Mo3Ni (Pm-3n), Pd substituting for Ni, 1 in 8 by optPBE-vdW → mean density of states in a window of roughly ±0.4 eV centred on EF 1.073 states/eV per atom
cubic AgCu2 (#227), Ag-site Au, 1-in-8 replacement by HISS → mean density of states in a window of roughly ±0.4 eV centred on EF 0.225 states/eV per atom
triclinic Sc7BiTe2Se2 (#1), intermediate pair by LDA → mean density of states in a window of roughly ±0.4 eV centred on EF 0.937 states/eV per atom
monoclinic Ti8C3N4 (#12), C-site Si (site 2 of 2), 1-in-6 replacement by HSE06 → mean density of states in a window of roughly ±0.4 eV centred on EF 0.258 states/eV per atom
D03 Fe3Ga, Ga-site Ge, 1-in-8 replacement by PBEsol → mean density of states in a window of roughly ±0.4 eV centred on EF 0.927 states/eV per atom, spin polarization around the Fermi energy -29.27 %, total spin moment per cell 47.2 μB, largest local magnetic moment (spin contribution) 2.465 μB
Pt6NiZn2 (Fmmm), neutral Pt vacancy (next to 1 Ni, 8 Pt and 3 Zn), 27-atom cell by LDA → mean density of states in a window of roughly ±0.4 eV centred on EF 0.977 states/eV per atom
trigonal ZrTi2N3 (#164) by rVV10 → mean density of states in a window of roughly ±0.4 eV centred on EF 0.401 states/eV per atom
tetragonal Co8Ni (#139), neutral interstitial H atom, 27-atom host supercell by PBEsol → mean density of states in a window of roughly ±0.4 eV centred on EF 1.095 states/eV per atom, spin polarization around the Fermi energy -59.95 %, total spin moment per cell 40.48 μB, largest local magnetic moment (spin contribution) 1.683 μB
orthorhombic Pt3Ag5 (#65) by PBEsol+SOC → mean density of states in a window of roughly ±0.4 eV centred on EF 0.595 states/eV per atom
Sc4Ge2Sb (I-42d), Si substituting for Ge, 1 in 8 by HSE06 → mean density of states in a window of roughly ±0.4 eV centred on EF 0.644 states/eV per atom
Au2In3 (P-3m1), Ag substituting for Au, 25% Ag by PBEsol → mean density of states in a window of roughly ±0.4 eV centred on EF 0.356 states/eV per atom
hexagonal SrHf3As4 (#194), neutral missing As atom (next to 3 Hf and 3 Sr), 48-atom host supercell by r2SCAN → mean density of states in a window of roughly ±0.4 eV centred on EF 0.354 states/eV per atom
Co2Hf3Si4 (C2/m), neutral Hf vacancy (13-fold site), 27-atom cell by HSEsol → mean density of states in a window of roughly ±0.4 eV centred on EF 0.359 states/eV per atom
G-phase MnAl12, Al-site Cr, 1-in-24 replacement by HSEsol (remark: doubtful: the cells may be in different spin or electronic states, so their differences needn't come from the stated change) → mean density of states in a window of roughly ±0.4 eV centred on EF 0.359 states/eV per atom, total spin moment per cell 8.368 μB
monoclinic HfTa3V4C8 (#6), neutral antisite Hf on the Ta sublattice (site 1 of 3), 32-atom host supercell by PBEsol → mean density of states in a window of roughly ±0.4 eV centred on EF 0.408 states/eV per atom
hexagonal ZrWN2 (#187), neutral N interstitial, 32-atom host supercell by r2SCAN → mean density of states in a window of roughly ±0.4 eV centred on EF 0.344 states/eV per atom
triclinic TiGa (#2) by HISS → mean density of states in a window of roughly ±0.4 eV centred on EF 0.541 states/eV per atom
trigonal Ag8Cu (#162) by HSE06 (remark: doubtful) → mean density of states in a window of roughly ±0.4 eV centred on EF 0.266 states/eV per atom
orthorhombic Sc3TiN4 (#65), neutral missing Ti atom, 32-atom host supercell by HISS → mean density of states in a window of roughly ±0.4 eV centred on EF 0.000 states/eV per atom
orthorhombic NiAg11Sn4 (#25), Sn-site In (site 1 of 4), 1-in-8 replacement by PBEsol → mean density of states in a window of roughly ±0.4 eV centred on EF 0.323 states/eV per atom
tetragonal WV2O6 (#136) by PBEsol → mean density of states in a window of roughly ±0.4 eV centred on EF 0.564 states/eV per atom, spin polarization around the Fermi energy 46.07 %, largest local magnetic moment (spin contribution) 1.285 μB [expt.: ordered moment = 0.9 μB (for V, neutron powder diffraction)]
hexagonal NbSe2 (#194), Nb-site Ta (site 1 of 2), 1-in-12 replacement by LDA → mean density of states in a window of roughly ±0.4 eV centred on EF 0.650 states/eV per atom
InFeF3 (Pm-3m) by PBEsol → mean density of states in a window of roughly ±0.4 eV centred on EF 0.669 states/eV per atom, spin polarization around the Fermi energy -99.98 %, largest local magnetic moment (spin contribution) 3.535 μB
Zr2CoPt (Pmc21) by SCAN → mean density of states in a window of roughly ±0.4 eV centred on EF 0.747 states/eV per atom